{"formula": "niobium oxide diiodide", "sg": "C2", "xc": "HSE06+D3", "computed least direct gap [eV]": 1.81, "density [g/cm³]": 5.86, "energy above competing phases [meV/atom]": -31}
{"formula": "B-doped diamond (C) with N_B = 10^20.27 cm⁻³ and T_growth = 1700 °C", "xc": "VASP (PBEsol)", "remark": "an upper limit", "log10 of the compensating charge per cm³": 12}
{"formula": "Pd4Te (010)", "sg": "Cmcm", "xc": "learned potential, on a structure that it relaxed and DFT didn't", "adsorption energy of O by a learned potential, which relaxed the structure [eV]": 2.59, "adsorption energy of OOH by a learned potential, which relaxed the structure [eV]": 4.85, "adsorption energy of O less that of OOH by a learned potential, which relaxed the structure [eV]": -2.26}
{"formula": "CsPt2P2", "sg": "C2/m", "case": "(001) surface", "xc": "r2SCAN", "surface energy [J/m²]": 0.3}
{"formula": "NbGeAs", "sg": "P4/nmm", "case": "(001) surface", "xc": "r2SCAN", "work function [eV]": 5.2}
{"formula": "Li2Be3SiN4", "sg": "P-3m1", "xc": "r2SCAN", "density [g/cm³]": 2.66, "energy above competing phases [meV/atom]": -19, "cohesive energy [eV/atom]": 5.02}
{"formula": "Pr4Zn2P2O5", "sg": "Cmce", "xc": "r2SCAN", "energy above competing phases [meV/atom]": 37}
{"formula": "Ge defect in Al41Ga6B1N48 (−2% strain)", "xc": "HSE (32% exact exchange) with Kumagai-Oba charge correction", "(+/−) depth [eV]": 0.672, "correlation energy U [eV]": -0.523, "optical ionisation energy [eV]": 2.29}
{"formula": "Ruddlesden-Popper Sr2HfO4", "sg": "I4/mmm", "case": "(001) surface", "xc": "r2SCAN", "surface energy [J/m²]": 0.9}
{"formula": "alpha-uranium trioxide", "sg": "P-3m1", "xc": "r2SCAN", "density [g/cm³]": 9.29, "cohesive energy [eV/atom]": 6.67, "observed": "density = 7.3 g/cm³ (α, hexagonal)"}
{"formula": "AgAlGeSe4", "sg": "I-4", "xc": "r2SCAN", "electronic permittivity by r2SCAN": 6.61}
{"formula": "TaC (B1) under conditions of carbon richness 1", "xc": "VASP (PBEsol)", "share of {100} facets [%]": 100, "mean work function [eV]": 3.67, "spread of the work function [meV]": 0, "mean surface stress [N/m]": 5.24}
{"formula": "ScS2", "sg": "P-3m1", "case": "(10-10) surface", "xc": "PBE", "surface energy [J/m²]": 0.1}
{"formula": "rock-salt calcium telluride", "xc": "r²SCAN+rVV10", "formation energy [eV per atom]": -1.9, "observed": "formation enthalpy = -263.6 kJ/mol (B1, 298.15 K)"}
{"formula": "Li2MgCl4", "sg": "Fd-3m", "xc": "r²SCAN+U, scaled to measurement", "energy of Mn²⁺'s emission from r2SCAN+U [eV]": 2.50}
{"formula": "NaVN2", "sg": "Cmce", "xc": "r2SCAN", "density [g/cm³]": 2.91, "cohesive energy [eV/atom]": 4.65}
{"formula": "GaN: GaN with 1 C, 1 Si and 2 H added, and 1 Ga removed, in charge state +2, structure 1f483f", "xc": "r2SCAN", "energy from the start [eV]": -0.44}
{"formula": "Cr3Si-type Nb3Sb", "xc": "r2SCAN", "magnetic moment [μB per atom]": 0.0}
{"formula": "ThCr2Si2-type PrNi2As2", "xc": "r2SCAN", "volume [Å³ per atom]": 17}
{"formula": "SrAgAs", "sg": "P6_3/mmc", "xc": "r²SCAN+rVV10", "computed least direct gap [eV]": 0.14}
{"formula": "Ca2ErCu3", "sg": "Amm2", "case": "face: (0 0 1)", "xc": "a learned potential, on slabs that it relaxed and DFT didn't", "mean surface energy of the equilibrium shape, from slabs that a learned potential relaxed and DFT didn't [J/m²]": 0.76, "share of the equilibrium shape on its main form of face, from slabs that a learned potential relaxed and DFT didn't [%]": 34, "flatness of the equilibrium shape, from slabs that a learned potential relaxed and DFT didn't": 1.48, "elongation of the equilibrium shape, from slabs that a learned potential relaxed and DFT didn't": 1.04, "sphericity of the equilibrium shape, from slabs that a learned potential relaxed and DFT didn't": 0.92, "share of the equilibrium shape on {001}, from slabs that a learned potential relaxed and DFT didn't [%]": 34}
{"formula": "Ca in a 30 nm thick Ga19In17N36 layer", "xc": "HSE06 configuration-coordinate curves, with band edges from PBE+U shifted to HSE06", "barrier to electron capture [eV]": 0.256}
{"formula": "GaAs with C doping at a level of 10^17 cm⁻³ (growth conditions: 400 °C, anion share 0)", "xc": "VASP (PBEsol)", "log10 of the holes per cm³": 17.01, "supersaturation [eV]": 0.971}
{"formula": "Tl2AlF5", "sg": "P4/mmm", "xc": "r²SCAN+rVV10", "volume [Å³ per atom]": 18, "observed": "Tl2AlF5 (Cmcm): volume = 19.32 Å³/atom (diffraction)"}